First-principles data

## PbCd2SSe2 (#8), constrained to the HgCd2SSe2 lattice
r²SCAN results
electron effective mass: 0.54 electron masses

## TiVSn2S8 (P2/m)
MS-PBEl results
largest spin moment on one atom: 1.072 μB

## MgIn2CdCl6 (R3)
PET-OMAD-S (machine-learned potential) results
formation energy: -1.2 eV per atom

## Co3PdTe8 (C2/m), -1.6% uniaxial strain along [010]
PBEsol+DMFT results
largest lasting moment of a d shell in the paramagnet: 0.081 μB
largest instantaneous moment of a d shell: 1.335 μB
mass enhancement of the quasiparticles: 1.118

## LuVPO (#51), under biaxial strain of +2% in the (100) plane
HSEsol results
largest spin moment on one atom: 2.125 μB
energy relative to the unstrained cell: 10.69 meV/atom
mean in-plane stress, positive in tension: 4.934 GPa

## VMo3 (Fm-3m)
TPSS results
formation energy: -0.1 eV per atom

## CrTe3Se8 (#164)
PBEsol+SOC results
magnetic moment: 0.2 μB per atom

## Ru2As2TeSe (P-1), at 6 GPa
GGA-PBEsol results
volume: 18 Å³ per atom

## PtCoNi2B4 (#6)
GGA-PBEsol results
volume: 9 Å³ per atom

## Ge3Si2C (#156)
GGA-PBEsol results
volume: 18 Å³ per atom

## MnZn12 (Im-3)
BLYP results
magnetic moment: 0.2 μB per atom

## Mg6Te5Se (#12), -3.6% uniaxial strain parallel to [010]
GGA-PBEsol results
remark: doubtful: the gap is so narrow that the bands may be inverted
hole mass (harmonic mean over directions): 0.294 m_e

## Fe2CrCSn (#123)
GGA-PBEsol results
longitudinal speed of sound in a polycrystal: 6.328 km/s
transverse speed of sound in a polycrystal: 3.597 km/s
elastic Debye temperature: 529.2 K

## RbScI4O12 (#5)
GGA-PBEsol results
formation energy: -1.1 eV per atom

## Ge6S2SeTe3 (#12)
HSE results
computed band gap: 0.5 eV

## Ba2ZnAsBi (#11), under biaxial strain of -1% in the (010) plane
r²SCAN results
volume: 36 Å³ per atom

## orthorhombic I
PBEsol+D3(BJ) results
volume: 36 Å³ per atom
measured: volume = 42.63 Å³/atom (diffraction)

## Ge2Bi2Se5, sheet, +0.5% biaxial strain in its plane
mTASK results
remark: doubtful
hole mass (harmonic mean over directions): 1.776 m_e

## Sc2Cu11AuIn2 (#139)
GGA-PBEsol results
formation energy: -0.1 eV per atom

## Al8N4AsP3 (#8)
TPSSh results
computed band gap: 0.6 eV

## TiSnS2Se2 (#12)
r²SCAN+rVV10 results
shortest distance from Ti to its first shell of neighbours: 2.461 Å
longest distance from Ti to its first shell of neighbours: 2.571 Å

## ZrRhAs (#129)
HSE results
density of states within about 0.2 eV of the Fermi level: 0.603 states/eV per atom

## Cs2BaO2 (#2)
GGA-PBEsol results
volume: 29 Å³ per atom

## TiPt2Al5 (I4/mmm)
HSE12 results
remark: without LO-TO splitting
highest zone-center phonon: 354 cm⁻¹

## SnIn2Se4 (#166), ordered, space group R-3m, 40% unlike pairs
rev-vdW-DF2 results
volume: 26 Å³ per atom

## XeC2O4F2 (#12), at 0.5 gigapascals
rVV10 results
electron effective mass: 2.19 electron masses

## TaP (#109), under biaxial strain of -1.5% in the (100) plane
vdW-DF-cx results
computed band gap: 0.0 eV
measured: unstrained TaP (I41md): band gap = 0 eV (metallic, no gap)

## BaP2HfO6 (#148)
HSE results
computed band gap: 3.8 eV

## Al8PAs3Sb4 (#5), -1.5% uniaxial strain parallel to [010]
MACE-MPA-0 (machine-learned potential) results
energy relative to the unstrained cell: 0.946 meV/atom
uniaxial stress, positive in tension: -0.766 GPa

## In2B2Al3As7 (#160), under biaxial strain of -3% in the (0001) plane
r²SCAN results
computed band gap: 0.0 eV

## HfIr5Cd4 (#123)
GGA-PBEsol results
volume: 16 Å³ per atom

## Na2Al2As3 (#14), under biaxial strain of -2.4% in the (010) plane
HISS results
computed band gap: 2.2 eV